Simulation summary

formula & symmetry & case & theory & remark & average volume per atom [Å^3/atom] & lab value \\
\hline
RuCoPd$_2$Si$_8$ & P2/m & P = 2.5 GPa & PET-OMat-S (machine-learned potential) & doubtful: it relaxed to a cell whose proportions differ from the given one's by over 8% & 14.8 & - \\
HfZrNbN$_3$ & P3m1 & - & PBE+D3(BJ) & - & 11.3 & - \\
BiIn$_2$GaO$_6$ & R3 & - & PET-MAD-S 1.6 (machine-learned potential) & - & 12.5 & - \\
ordered Ta$_{0.5}$Nb$_{0.5}$N & C2/m & - & DFT (r2SCAN) & - & 10.8 & - \\
In3PAs2 & Imm2 & - & PET-OMat-S (machine-learned potential) & - & 28.5 & - \\
LaSi$_2$NbO$_8$ & I$\bar{4}$m2 & - & MACE-MPA-0+D3(BJ) (machine-learned potential) & - & 12.0 & - \\
ordered GaSe$_{0.5}$S$_{0.5}$ & P$\bar{3}$m1 & - & PBE+D3(BJ) & - & 23.0 & - \\
Ir$_4$CoCu$_4$Al$_7$ & Cmm2 & under biaxial strain of -1.5% in the (100) plane & MACE-MPA-0 (machine-learned potential) & - & 13.2 & - \\
Laves phase CsBi$_2$ & - & - & DFT-PBEsol & - & 37.3 & - \\
ZnMnSeTe & R-3m & - & PET-OMat-S (machine-learned potential) & - & 21.8 & - \\
In$_5$NAs$_4$ & R3m & - & PET-OMat-S (machine-learned potential) & - & 26.8 & - \\
KSrZrNbO6 & P42/mmc & - & DFT (r2SCAN) & - & 13.6 & - \\
SrMnSn$_2$ & I4/mmm & - & DFT-PBE & not the ground state & 28.5 & - \\
SrZrO$_3$ & P4mm & P = 5 GPa & MACE-MPA-0 (machine-learned potential) & - & 14.4 & SrZrO3 (Pnma) at ambient pressure: volume = 13.79 Å³/atom (diffraction) \\
HfTi$_4$C$_2$N$_3$ & Imm2 & - & GFN1-xTB (tight binding) & - & 9.8 & - \\
MgCdZnO$_3$ & Cm & under biaxial strain of +0.5% in the (001) plane & DFT (r2SCAN) & - & 13.3 & - \\
Mn$_2$GeMoO$_7$ & Cm & - & DFT-PBEsol & - & 12.8 & - \\
Y$_2$MoN$_2$O$_2$ & P$\bar{6}$m2 & - & DFT-PBEsol & - & 13.3 & - \\
W$_2$MoGe$_2$Si$_4$ & Cm & - & DFT-PBE & - & 14.3 & - \\
Ba2SnTiO6 & P4/mmm & +3% uniaxial strain along [100] & PET-OMat-S (machine-learned potential) & - & 14.1 & - \\
rutile NiF$_2$ & P4$_2$/mnm & under biaxial strain of +0.8% in the (001) plane & MACE-MPA-0 (machine-learned potential) & - & 11.5 & unstrained NiF2 (P42/mnm): volume = 11.11 Å³/atom (diffraction) \\
Mo1 O6 Sr2 Ti1 & I4/m, No. 87 & +2% (110) biaxial strain & MACE-MPA-0 (machine-learned potential) & - & 13.1 & - \\
GeSi$_3$C$_3$Sn & P3m1 & under biaxial strain of +2% in the (0001) plane & GFN1-xTB (tight binding) & - & 14.6 & - \\
LaScO3 & P3m1 & - & WC & - & 13.6 & LaScO3 (Pnma): volume = 13.31 Å³/atom (diffraction) \\